Relaxed structures from a DFT study of interstitial Cr in As2Se3 (P21/c)

They can include metastable forms and reference structures, such as a clean host or a free molecule. Learned potentials proposed many of the starting structures, and made any amorphous part.

A periodic cell (24 As, 1 Cr and 36 Se atoms, charge +4, net moment 2 μB), relaxed in DD-RSH-CAM with forces of up to 0.13 eV/Å left:
61
Lattice="0 9.9959 0 0.1042 0 12.0943 12.9675 0 0.0064" pbc="T T T"
As 12.487 6.781 0.109
As 8.12 6.809 0.152
As 3.735 6.882 0.166
Se 8.79 8.845 1.18
Se 0.211 8.816 1.287
Se 1.996 2.076 1.426
Se 3.932 8.961 1.379
Se 6.199 1.984 1.464
Se 10.565 2.001 1.461
Se 2.336 5.785 1.808
Se 10.995 5.994 1.837
Se 6.483 6.08 1.829
As 1.788 7.826 2.879
As 10.3 8.062 2.851
As 4.854 3.022 3.209
As 9.224 3.017 3.188
As 0.331 2.916 3.251
As 6.603 7.936 3.257
Se 12.9 0.774 4.226
Se 4.254 0.935 4.218
Se 8.639 0.949 4.239
Se 8.807 6.979 4.488
Se 0.358 7.022 4.653
Se 4.867 7.073 4.652
Se 10.938 3.733 4.769
Se 1.939 3.779 4.81
Se 6.413 3.815 4.858
As 2.674 1.757 5.849
As 11.402 1.685 5.908
As 7.091 1.797 5.908
As 1.75 8.255 6.233
As 10.224 8.266 6.202
As 6.045 8.382 6.345
Se 2.49 6.214 7.22
Se 10.883 6.183 7.172
Se 6.526 6.272 7.35
Se 4.067 2.981 7.447
Se 12.799 2.933 7.488
Se 8.479 2.976 7.532
Se 0.116 9.02 7.836
Se 8.792 9.053 7.944
Se 4.431 9.211 7.921
As 12.493 6.912 8.824
As 4.028 7.05 8.849
As 8.191 6.954 8.957
As 2.596 2.067 9.1
As 7.14 1.911 9.228
As 11.441 1.911 9.187
Se 2.117 4.121 10.216
Se 6.368 3.942 10.259
Se 10.988 3.973 10.273
Se 2.307 7.872 10.591
Se 11.191 7.94 10.608
Se 6.855 8.015 10.668
Se 4.168 1.131 10.782
Se 8.716 1.187 10.883
Se 13 1.181 11.02
As 9.345 3.22 11.926
As 0.635 3.296 11.941
As 4.89 3.14 11.981
Cr 2.221 9.991 12.044

A periodic cell (24 As, 1 Cr and 36 Se atoms, net moment 2 μB), relaxed in DD-RSH-CAM:
61
Lattice="0 9.9959 0 0.1042 0 12.0943 12.9675 0 0.0064" pbc="T T T"
Cr 2.161 9.993 0.005
As 12.426 6.6 0.115
As 3.873 6.624 0.232
As 8.067 6.729 0.17
Se 4.497 8.792 1.164
Se 8.74 8.771 1.195
Se 2.013 2.241 1.386
Se 0.288 8.889 1.358
Se 10.561 2.023 1.468
Se 6.237 2.124 1.472
Se 10.925 5.923 1.83
Se 2.349 5.891 1.934
Se 6.498 5.991 1.877
As 10.305 8.044 2.857
As 6.021 8.115 2.917
As 1.831 8.039 2.953
As 0.452 2.958 3.186
As 9.19 3.045 3.186
As 4.893 3.095 3.221
Se 12.896 0.841 4.18
Se 4.29 0.979 4.191
Se 8.6 0.955 4.212
Se 8.928 7.034 4.567
Se 0.366 7.055 4.609
Se 4.643 7.058 4.611
Se 1.998 3.768 4.836
Se 10.804 3.781 4.823
Se 6.465 3.838 4.891
As 2.719 1.741 5.864
As 11.394 1.73 5.878
As 7.082 1.786 5.913
As 1.712 8.249 6.242
As 10.315 8.201 6.201
As 6.004 8.258 6.233
Se 10.934 6.147 7.218
Se 2.433 6.218 7.265
Se 6.59 6.205 7.286
Se 4.065 2.935 7.496
Se 12.755 2.931 7.498
Se 8.471 2.953 7.544
Se 0.14 9.011 7.915
Se 8.799 9.036 7.9
Se 4.503 9.15 7.93
As 8.207 6.944 8.92
As 12.505 6.894 8.888
As 3.976 7.033 8.915
As 11.378 1.875 9.192
As 2.598 1.951 9.151
As 7.093 1.943 9.254
Se 10.898 3.996 10.235
Se 2.08 4.1 10.17
Se 6.475 4.065 10.281
Se 11.161 7.863 10.638
Se 6.838 7.964 10.641
Se 4.14 1.1 10.747
Se 2.416 7.749 10.718
Se 8.66 1.217 10.915
Se 12.899 1.196 10.946
As 9.329 3.26 11.942
As 0.555 3.366 11.87
As 4.975 3.389 11.996

A periodic cell (24 As, 1 Cr and 36 Se atoms, net moment 4 μB), relaxed in DD-RSH-CAM with forces of up to 0.15 eV/Å left:
61
Lattice="0 9.9959 0 0.1042 0 12.0943 12.9675 0 0.0064" pbc="T T T"
As 12.458 6.656 0.103
As 3.871 6.599 0.226
As 8.081 6.735 0.171
Se 4.491 8.786 1.172
Se 8.757 8.781 1.186
Se 2.019 2.24 1.385
Se 0.304 8.877 1.391
Se 10.549 2.026 1.467
Se 6.252 2.15 1.485
Se 10.951 5.939 1.809
Se 2.358 5.88 1.916
Se 6.513 6.006 1.884
As 10.322 8.046 2.845
As 6.025 8.126 2.92
As 1.863 8.064 2.959
As 0.448 2.958 3.182
As 9.175 3.035 3.191
As 4.883 3.095 3.228
Se 12.884 0.842 4.166
Se 4.276 0.975 4.186
Se 8.593 0.954 4.23
Se 8.942 7.044 4.558
Se 0.386 7.074 4.607
Se 4.639 7.075 4.608
Se 1.99 3.77 4.833
Se 10.796 3.783 4.816
Se 6.442 3.832 4.91
As 2.702 1.738 5.856
As 11.39 1.737 5.878
As 7.064 1.782 5.923
As 10.331 8.204 6.197
As 6.008 8.252 6.237
As 1.728 8.251 6.25
Se 10.961 6.151 7.2
Se 2.435 6.215 7.27
Se 6.601 6.198 7.29
Se 4.042 2.914 7.499
Se 12.757 2.918 7.504
Se 8.454 2.946 7.558
Se 0.155 9.019 7.92
Se 8.807 9.043 7.887
Se 4.513 9.15 7.942
As 12.515 6.897 8.882
As 3.978 7.033 8.917
As 8.22 6.954 8.912
As 2.564 1.918 9.142
As 11.374 1.871 9.194
As 7.071 1.941 9.269
Se 10.884 3.989 10.234
Se 2.079 4.099 10.187
Se 6.446 4.054 10.299
Se 11.143 7.85 10.625
Se 6.848 7.961 10.639
Se 4.125 1.096 10.704
Se 2.417 7.74 10.722
Se 8.644 1.207 10.922
Se 12.906 1.201 10.937
As 9.31 3.253 11.94
As 0.568 3.377 11.876
As 4.938 3.351 12.008
Cr 2.281 0 12.088

A periodic cell (24 As, 1 Cr and 36 Se atoms, charge -2, net moment 2 μB), relaxed in DD-RSH-CAM:
61
Lattice="0 9.9959 0 0.1042 0 12.0943 12.9675 0 0.0064" pbc="T T T"
As 7.831 6.469 0.096
As 3.726 6.822 0.063
Se 8.742 8.493 1.062
Se 0.058 8.786 1.138
Se 4.284 8.867 1.155
As 9.412 4.51 1.329
Se 6.323 2.11 1.434
Se 1.859 1.999 1.452
Se 2.214 5.959 1.781
Se 10.758 1.276 1.895
Se 6.248 5.884 1.855
Se 11.248 5.874 1.961
As 1.631 8.033 2.821
As 5.852 8.042 2.799
As 10.213 7.972 2.857
As 9.212 2.596 3.138
As 0.486 2.848 3.221
As 5 3.013 3.238
Se 4.345 0.918 4.215
Se 0.138 0.776 4.386
Se 8.885 6.869 4.534
Se 4.486 7.074 4.547
Se 0.27 7.015 4.55
Se 8.653 0.53 4.68
Se 10.674 3.639 4.771
Se 6.677 3.681 4.822
Se 2.115 3.768 4.766
As 11.436 1.686 5.906
As 2.816 1.789 5.894
As 7.139 1.671 6.091
As 10.186 8.189 6.14
As 5.891 8.245 6.179
As 1.622 8.258 6.173
Se 10.839 6.133 7.188
Se 2.251 6.188 7.196
Se 6.496 6.177 7.207
Se 12.884 3.022 7.339
Se 4.244 3.018 7.429
Se 8.542 3.012 7.609
Se 8.646 9.01 7.815
Se 13.011 9.027 7.834
Se 4.362 9.097 7.825
As 12.45 6.869 8.8
As 3.81 6.941 8.852
As 8.005 6.975 8.919
As 11.369 2.249 9.04
As 2.795 2.255 9.202
As 7.402 2.023 9.508
Se 10.874 4.315 10.071
Se 2.353 4.396 10.097
Se 6.552 4.133 10.336
Se 6.654 8.059 10.547
Se 11.105 7.884 10.572
Se 2.418 8.001 10.555
Se 4.297 1.317 10.847
Se 12.751 1.356 10.862
Se 8.928 1.382 11.18
Cr 10.806 2.784 12.039
As 0.635 3.295 12.002
As 4.979 3.304 11.953
As 12.624 6.782 12.075

A periodic cell (24 As, 1 Cr and 36 Se atoms, charge -2, net moment 4 μB), relaxed in DD-RSH-CAM with forces of up to 0.11 eV/Å left:
61
Lattice="0 9.9959 0 0.1042 0 12.0943 12.9675 0 0.0064" pbc="T T T"
As 3.854 6.878 0.035
As 8.062 6.255 0.291
Se 8.772 8.408 1.077
Se 0.168 8.889 1.126
Se 4.413 8.882 1.178
Se 1.896 2.105 1.399
Se 6.319 2.105 1.454
As 9.505 4.721 1.582
Se 2.288 6.004 1.74
Se 10.593 1.295 1.885
Se 6.237 5.793 1.86
Se 11.402 6.038 1.954
As 5.942 7.959 2.805
As 1.732 8.072 2.802
As 10.307 8.111 2.876
As 0.506 2.963 3.187
As 4.94 3.026 3.215
As 9.112 2.463 3.297
Se 4.288 0.947 4.234
Se 0.181 0.859 4.264
Se 9.013 6.907 4.505
Se 0.336 7.067 4.524
Se 4.504 7.05 4.521
Se 8.466 0.523 4.6
Se 10.647 3.561 4.842
Se 2.091 3.839 4.791
Se 6.56 3.703 4.854
As 11.531 1.64 5.915
As 2.73 1.825 5.894
As 6.989 1.704 6.094
As 5.947 8.225 6.107
As 10.249 8.199 6.172
As 1.69 8.254 6.18
Se 10.898 6.147 7.188
Se 2.397 6.245 7.206
Se 6.503 6.186 7.179
Se 12.896 2.95 7.414
Se 4.109 3.031 7.531
Se 8.441 2.946 7.579
Se 4.416 9.187 7.714
Se 0.106 9.019 7.84
Se 8.689 9.025 7.802
As 12.498 6.879 8.806
As 4.026 7.121 8.857
As 7.916 7.04 8.977
As 11.304 2.172 9.102
As 2.742 2.01 9.248
As 7.22 1.872 9.399
Se 10.787 4.271 10.027
Se 2.122 4.117 10.225
Se 6.585 4.043 10.322
Se 6.459 8.141 10.417
Se 2.547 8.088 10.541
Se 11.161 7.91 10.563
Se 8.774 1.057 10.906
Se 4.293 1.255 10.912
Se 12.755 1.348 10.896
As 0.602 3.339 11.916
As 5.01 3.29 11.94
Cr 10.274 2.816 12.023
As 12.745 6.89 12.048

A periodic cell (24 As, 1 Cr and 36 Se atoms, charge -4, net moment 2 μB), relaxed in DD-RSH-CAM with forces of up to 0.10 eV/Å left:
61
Lattice="0 9.9959 0 0.1042 0 12.0943 12.9675 0 0.0064" pbc="T T T"
As 12.702 6.685 0.01
As 3.864 6.88 0.053
As 8.135 6.211 0.323
Se 8.782 8.384 1.102
Se 0.168 8.778 1.083
Se 4.437 8.91 1.171
Se 1.697 2.046 1.387
Se 6.288 2.12 1.412
As 9.683 4.566 1.394
Se 2.326 6.013 1.783
Se 10.659 1.244 1.911
Se 6.336 5.801 1.936
Se 11.541 5.859 1.977
As 5.977 8.004 2.798
As 1.711 8.09 2.799
As 10.106 8.357 3.081
As 9.1 2.49 3.191
As 0.352 2.821 3.201
As 4.95 3.029 3.187
Se 4.303 0.946 4.194
Se 0.096 0.727 4.339
Se 0.33 7.086 4.536
Se 4.516 7.108 4.513
Se 8.483 0.498 4.596
Se 8.863 6.93 4.593
Se 2.002 3.76 4.734
Se 10.584 3.54 4.812
Se 6.604 3.719 4.798
As 11.396 1.581 5.891
As 2.771 1.806 5.878
As 7.009 1.728 6.081
As 5.933 8.27 6.146
As 10.172 8.173 6.218
As 1.67 8.292 6.189
Se 10.85 6.111 7.202
Se 6.466 6.199 7.2
Se 2.364 6.262 7.192
Se 12.817 2.867 7.349
Se 4.208 3.08 7.354
Se 8.45 2.976 7.592
Se 4.381 9.213 7.706
Se 8.673 9.007 7.905
Se 13.027 8.977 7.882
As 12.488 6.798 8.819
As 3.982 7.04 8.851
As 11.231 2.095 9.007
As 7.88 7.005 9.02
As 2.78 2.546 9.239
As 7.26 1.961 9.474
Se 10.824 4.197 9.978
Se 2.728 4.704 10.136
Se 6.599 4.132 10.332
Se 6.468 8.109 10.488
Se 11.146 7.698 10.636
Se 2.555 8.067 10.557
Se 12.589 1.208 10.837
Se 4.225 1.414 10.834
Se 8.786 1.231 11.068
As 0.392 3.22 11.878
As 4.962 3.395 11.915
Cr 10.73 2.699 11.988

A periodic cell (24 As, 1 Cr and 36 Se atoms, charge +1, net moment 5 μB), relaxed in DD-RSH-CAM:
61
Lattice="0 9.9959 0 0.1042 0 12.0943 12.9675 0 0.0064" pbc="T T T"
Cr 2.16 0.007 0.021
As 12.495 6.747 0.13
As 3.813 6.603 0.208
As 8.097 6.744 0.171
Se 4.47 8.729 1.157
Se 8.743 8.789 1.195
Se 1.99 2.214 1.412
Se 0.249 8.855 1.354
Se 10.563 2.037 1.464
Se 6.215 2.063 1.47
Se 10.996 5.987 1.844
Se 2.296 5.872 1.901
Se 6.551 5.961 1.881
As 6.019 8.06 2.91
As 10.305 8.069 2.866
As 1.823 8.023 2.971
As 0.426 2.964 3.216
As 9.202 3.048 3.194
As 4.855 3.061 3.218
Se 12.908 0.833 4.186
Se 4.26 0.951 4.194
Se 8.607 0.961 4.214
Se 8.946 7.03 4.57
Se 0.36 7.054 4.625
Se 4.628 7.057 4.613
Se 1.994 3.77 4.844
Se 10.828 3.779 4.826
Se 6.424 3.816 4.877
As 2.698 1.733 5.867
As 11.398 1.723 5.89
As 7.074 1.776 5.905
As 10.326 8.209 6.202
As 1.725 8.257 6.241
As 6.007 8.268 6.221
Se 10.968 6.166 7.225
Se 2.44 6.221 7.261
Se 6.566 6.212 7.289
Se 4.062 2.944 7.481
Se 12.779 2.928 7.501
Se 8.454 2.959 7.536
Se 0.168 9.035 7.918
Se 8.794 9.029 7.893
Se 4.488 9.159 7.917
As 8.203 6.942 8.914
As 12.532 6.92 8.892
As 4.002 7.034 8.889
As 2.6 1.988 9.141
As 7.108 1.914 9.244
As 11.389 1.907 9.198
Se 10.864 4.016 10.222
Se 2.11 4.129 10.2
Se 6.396 3.989 10.253
Se 11.173 7.909 10.636
Se 6.843 7.95 10.645
Se 2.438 7.803 10.694
Se 4.191 1.156 10.774
Se 8.668 1.194 10.919
Se 12.928 1.246 10.951
As 9.317 3.245 11.934
As 0.591 3.397 11.897
As 4.9 3.217 11.971

A periodic cell (24 As and 36 Se atoms), relaxed in HSE06:
60
Lattice="0 9.9959 0 0.1042 0 12.0943 12.9675 0 0.0064" pbc="T T T"
As 3.776 6.741 0.144
As 8.097 6.697 0.152
As 12.427 6.728 0.153
Se 8.745 8.739 1.186
Se 0.088 8.774 1.186
Se 4.446 8.773 1.185
Se 1.919 2.031 1.497
Se 6.228 2.003 1.495
Se 10.57 1.975 1.501
Se 6.56 5.887 1.85
Se 2.254 5.93 1.851
Se 10.916 5.89 1.854
As 1.666 8.031 2.845
As 5.998 7.992 2.852
As 10.31 7.985 2.853
As 0.531 3.021 3.223
As 4.859 3.012 3.225
As 9.174 2.965 3.221
Se 4.248 0.92 4.225
Se 8.584 0.871 4.231
Se 12.925 0.917 4.23
Se 0.301 7.027 4.58
Se 4.601 7.005 4.575
Se 8.939 6.976 4.579
Se 2.091 3.795 4.884
Se 6.439 3.756 4.881
Se 10.719 3.754 4.889
As 7.067 1.712 5.925
As 11.395 1.721 5.928
As 2.743 1.757 5.929
As 1.679 8.219 6.198
As 6.002 8.184 6.188
As 10.316 8.175 6.195
Se 6.635 6.144 7.237
Se 10.99 6.142 7.235
Se 2.34 6.179 7.233
Se 4.138 2.945 7.539
Se 8.458 2.893 7.542
Se 12.768 2.924 7.543
Se 0.149 9.025 7.896
Se 4.503 9.034 7.893
Se 8.795 8.992 7.896
As 3.898 6.943 8.9
As 8.21 6.891 8.895
As 12.541 6.922 8.901
As 2.752 1.946 9.262
As 7.076 1.903 9.272
As 11.406 1.908 9.276
Se 2.161 4.04 10.268
Se 6.511 4.006 10.274
Se 10.801 4.001 10.274
Se 2.51 7.944 10.62
Se 6.834 7.894 10.624
Se 11.147 7.911 10.623
Se 8.641 1.131 10.933
Se 4.305 1.176 10.932
Se 12.985 1.164 10.936
As 0.64 3.213 11.968
As 4.969 3.211 11.97
As 9.292 3.166 11.978

A periodic cell (24 As and 36 Se atoms), relaxed in DD-RSH-CAM with forces of up to 0.10 eV/Å left:
60
Lattice="0 9.9959 0 0.1042 0 12.0943 12.9675 0 0.0064" pbc="T T T"
As 8.093 6.7 0.146
As 3.771 6.766 0.14
As 12.428 6.744 0.152
Se 8.731 8.736 1.195
Se 0.077 8.793 1.186
Se 4.44 8.798 1.182
Se 1.926 2.049 1.504
Se 6.213 2.009 1.497
Se 10.577 1.968 1.507
Se 6.551 5.898 1.837
Se 10.91 5.906 1.843
Se 2.249 5.954 1.843
As 5.982 7.997 2.848
As 1.658 8.05 2.842
As 10.297 7.982 2.855
As 0.533 3.042 3.224
As 4.857 3.035 3.225
As 9.169 2.974 3.21
Se 4.251 0.943 4.227
Se 8.592 0.878 4.233
Se 12.934 0.938 4.232
Se 0.299 7.041 4.578
Se 4.591 7.016 4.576
Se 8.923 6.973 4.582
Se 2.087 3.817 4.887
Se 6.445 3.762 4.879
Se 10.71 3.751 4.885
As 7.069 1.72 5.927
As 11.4 1.729 5.933
As 2.749 1.785 5.934
As 1.669 8.238 6.196
As 5.998 8.19 6.186
As 10.314 8.179 6.183
Se 6.615 6.146 7.239
Se 2.342 6.203 7.232
Se 10.984 6.155 7.241
Se 8.459 2.899 7.546
Se 4.14 2.969 7.548
Se 12.762 2.936 7.553
Se 0.135 9.036 7.893
Se 8.792 8.985 7.889
Se 4.504 9.051 7.89
As 8.196 6.895 8.888
As 12.539 6.933 8.905
As 3.89 6.966 8.905
As 7.074 1.913 9.275
As 11.409 1.909 9.276
As 2.749 1.97 9.266
Se 6.521 4.021 10.274
Se 10.806 3.994 10.288
Se 2.16 4.067 10.27
Se 6.833 7.907 10.624
Se 11.137 7.916 10.623
Se 2.505 7.976 10.623
Se 8.644 1.127 10.935
Se 4.299 1.194 10.933
Se 12.989 1.182 10.937
As 0.647 3.224 11.969
As 4.973 3.227 11.966
As 9.292 3.16 11.989

A periodic cell (24 As, 1 Cr and 36 Se atoms, charge -2, net moment 4 μB), relaxed in HSE06 with forces of up to 0.11 eV/Å left:
61
Lattice="0 9.9959 0 0.1042 0 12.0943 12.9675 0 0.0064" pbc="T T T"
As 3.855 6.873 0.036
As 8.07 6.253 0.273
Se 8.793 8.399 1.079
Se 0.17 8.892 1.121
Se 4.421 8.878 1.173
Se 1.892 2.103 1.402
Se 6.299 2.099 1.454
As 9.518 4.695 1.533
Se 2.289 6.001 1.742
Se 6.251 5.793 1.849
Se 10.578 1.328 1.85
Se 11.399 6.038 1.945
As 5.955 7.96 2.798
As 1.731 8.073 2.798
As 10.326 8.112 2.88
As 0.505 2.963 3.188
As 4.931 3.026 3.219
As 9.103 2.48 3.285
Se 4.271 0.953 4.238
Se 0.162 0.861 4.265
Se 9.015 6.912 4.501
Se 0.336 7.075 4.524
Se 4.507 7.054 4.511
Se 8.469 0.53 4.587
Se 10.644 3.565 4.838
Se 2.085 3.844 4.795
Se 6.554 3.699 4.859
As 11.518 1.648 5.924
As 2.716 1.829 5.904
As 6.993 1.696 6.094
As 5.952 8.225 6.101
As 10.256 8.196 6.173
As 1.695 8.258 6.178
Se 10.908 6.143 7.189
Se 6.503 6.183 7.173
Se 2.402 6.25 7.207
Se 12.878 2.956 7.43
Se 4.103 3.032 7.531
Se 8.45 2.935 7.582
Se 4.43 9.185 7.715
Se 0.113 9.021 7.843
Se 8.687 9.013 7.801
As 12.507 6.881 8.807
As 4.034 7.119 8.859
As 7.921 7.024 8.973
As 11.296 2.163 9.133
As 2.731 2.02 9.25
As 7.236 1.871 9.415
Se 10.766 4.258 10.067
Se 2.121 4.127 10.221
Se 6.59 4.043 10.324
Se 6.475 8.12 10.432
Se 2.55 8.086 10.54
Se 11.164 7.914 10.56
Se 8.798 1.076 10.941
Se 4.286 1.257 10.908
Se 12.77 1.334 10.896
As 0.587 3.329 11.92
As 5.005 3.292 11.935
Cr 10.229 2.829 12.025
As 12.75 6.891 12.044

A periodic cell (24 As, 1 Cr and 36 Se atoms, charge -2, net moment 4 μB), relaxed in DD-RSH-CAM with forces of up to 0.15 eV/Å left:
61
Lattice="0 9.9959 0 0.1042 0 12.0943 12.9675 0 0.0064" pbc="T T T"
As 3.858 6.864 0.042
As 8.035 6.237 0.276
Se 8.777 8.382 1.065
Se 0.169 8.883 1.121
Se 4.427 8.873 1.171
Se 1.888 2.089 1.402
Se 6.305 2.102 1.455
As 9.506 4.697 1.549
Se 2.291 6.007 1.749
Se 10.612 1.3 1.906
Se 6.238 5.789 1.877
Se 11.381 6.03 1.956
As 5.955 7.964 2.805
As 1.731 8.08 2.801
As 10.3 8.104 2.876
As 0.49 2.952 3.186
As 4.931 3.022 3.219
As 9.114 2.497 3.273
Se 4.271 0.945 4.233
Se 0.171 0.854 4.275
Se 9.002 6.909 4.507
Se 0.34 7.078 4.528
Se 4.516 7.06 4.526
Se 8.486 0.551 4.602
Se 10.647 3.583 4.83
Se 2.075 3.833 4.792
Se 6.556 3.688 4.856
As 11.506 1.654 5.906
As 2.716 1.819 5.896
As 7.001 1.688 6.099
As 5.96 8.229 6.117
As 10.251 8.212 6.16
As 1.696 8.263 6.183
Se 2.405 6.248 7.204
Se 6.519 6.181 7.174
Se 10.906 6.161 7.175
Se 12.879 2.958 7.401
Se 4.103 3.018 7.531
Se 8.44 2.953 7.586
Se 4.437 9.179 7.739
Se 0.113 9.029 7.843
Se 8.697 9.021 7.805
As 12.5 6.882 8.802
As 4.029 7.101 8.857
As 7.938 7.028 8.97
As 11.282 2.206 9.09
As 2.745 2 9.249
As 7.21 1.879 9.406
Se 10.778 4.305 10.013
Se 2.131 4.112 10.21
Se 6.539 4.053 10.308
Se 6.505 8.115 10.445
Se 2.553 8.071 10.542
Se 11.16 7.907 10.562
Se 8.745 1.09 10.937
Se 4.289 1.242 10.915
Se 12.708 1.368 10.906
As 0.617 3.347 11.924
As 4.993 3.285 11.941
Cr 10.39 2.804 12.013
As 12.739 6.884 12.051

A periodic cell (24 As, 1 Cr and 36 Se atoms, charge -1, net moment 3 μB), relaxed in DD-RSH-CAM:
61
Lattice="0 9.9959 0 0.1042 0 12.0943 12.9675 0 0.0064" pbc="T T T"
As 12.275 6.8 0.109
As 3.771 6.745 0.167
As 8.139 7.016 0.19
Se 0.064 8.793 1.208
Se 4.373 8.793 1.214
Se 8.665 9.097 1.307
Se 1.939 2.106 1.436
Se 6.322 2.039 1.524
Se 10.913 1.863 1.712
Se 2.212 5.913 1.828
Se 10.708 6.093 1.811
Se 6.681 6.043 1.871
As 1.606 7.99 2.848
As 5.966 8.093 2.882
As 10.242 8.199 2.873
As 9.388 2.992 3.119
As 0.533 3.005 3.207
As 4.919 3.042 3.256
Se 4.302 0.944 4.242
Se 8.669 0.961 4.228
Se 0.151 0.923 4.315
Se 0.251 6.963 4.568
Se 4.631 6.99 4.584
Se 8.895 7.06 4.557
Se 2.161 3.827 4.836
Se 6.498 3.818 4.887
Se 10.846 3.808 4.868
As 2.751 1.803 5.913
As 7.193 1.779 5.921
As 11.465 1.759 5.911
As 1.694 8.102 6.164
As 6.001 8.164 6.211
As 10.258 8.225 6.184
Se 2.296 6.093 7.284
Se 6.65 6.145 7.286
Se 10.927 6.213 7.269
Se 4.186 2.963 7.537
Se 8.641 2.847 7.553
Se 12.692 2.941 7.629
Se 0.192 9.067 7.788
Se 4.441 8.99 7.879
Se 8.761 9.047 7.877
As 3.867 6.907 8.912
As 12.475 7.048 8.902
As 8.173 6.972 8.954
As 11.39 1.516 9.079
As 7.226 1.747 9.223
As 2.857 1.966 9.269
Se 6.893 3.945 10.345
Se 2.204 4.044 10.261
Se 10.585 4.653 10.514
Se 2.503 7.933 10.638
Se 6.663 7.871 10.612
Se 11.156 8.176 10.605
Se 8.523 0.802 10.874
Se 4.469 1.239 10.914
Se 12.9 1.166 10.938
Cr 10.523 2.28 11.353
As 0.635 3.276 11.937
As 8.817 4.105 11.933
As 5.127 3.24 11.993
